| compound | space group | system | functional | remark | result | expt. |
|---|---|---|---|---|---|---|
| Ga2AlPAs2 | Imm2 | - | PBEsol | - | average volume per atom 21.9 Å³ per atom | - |
| Na2Te (sodium telluride) | P4/nmm, #129 | - | HSE06 | - | average volume per atom 29.9 Å³ per atom | Na2Te (Fm-3m): volume = 32.60 Å³/atom (diffraction) |
| W4Ru | I4/mmm, #139 | - | r2SCAN+SOC | - | formation energy per atom 0.18 eV atom⁻¹ | - |
| Co4Zn | I4/m, #87 | under 4 GPa | PBEsol | - | lowest q = 0 optical phonon frequency ν_opt (minus sign if imaginary) 186.7 cm⁻¹ | - |
| LuNbN2 | P63/mmc, #194 | - | r2SCAN | without LO-TO splitting | top zone-centre optical mode 673 cm⁻¹ | - |
| BaSrCdF6 | Imm2 | - | r2SCAN | - | theoretical smallest valence-to-conduction band gap at the same k-point 5.573 eV | - |
| Al5P2As2Sb | Imm2, #44 | - | PBEsol | - | Hill shear modulus 38.59 GPa; modulus of elasticity (Hill average) 98.43 GPa; polycrystalline Poisson's ratio ν (Hill average) 0.275; empirically estimated Vickers hardness 5.827 GPa; longitudinal sound velocity v_l (polycrystalline) 6.073 km/s | - |
| Cs2Ge2O3 | R-3m | - | HSE06 | - | theoretical smallest valence-to-conduction band gap at the same k-point 1.809 eV; m_h* (harmonic average over directions) 0.320 m_0 | - |
| Ir3Mg | Cmmm, #65 | - | HSE12 | without LO-TO splitting | top zone-centre optical mode 327 cm⁻¹ | - |
| MgCd2Zn2S5 | Imm2, #44 | - | HSEsol | - | average volume per atom 21.9 Å³ per atom | - |
| Cu2AlGaS4 | I-4, #82 | - | PET-OMat-S (machine-learned potential) | without LO-TO splitting | top zone-centre optical mode 419 cm⁻¹ | - |
| MgGeN2 | R-3m | - | EV93 | - | average ε_∞ 5.978; polarization-averaged long-wavelength refractive index 2.445; optical anisotropy Δn (n_e − n_o) -0.197 | - |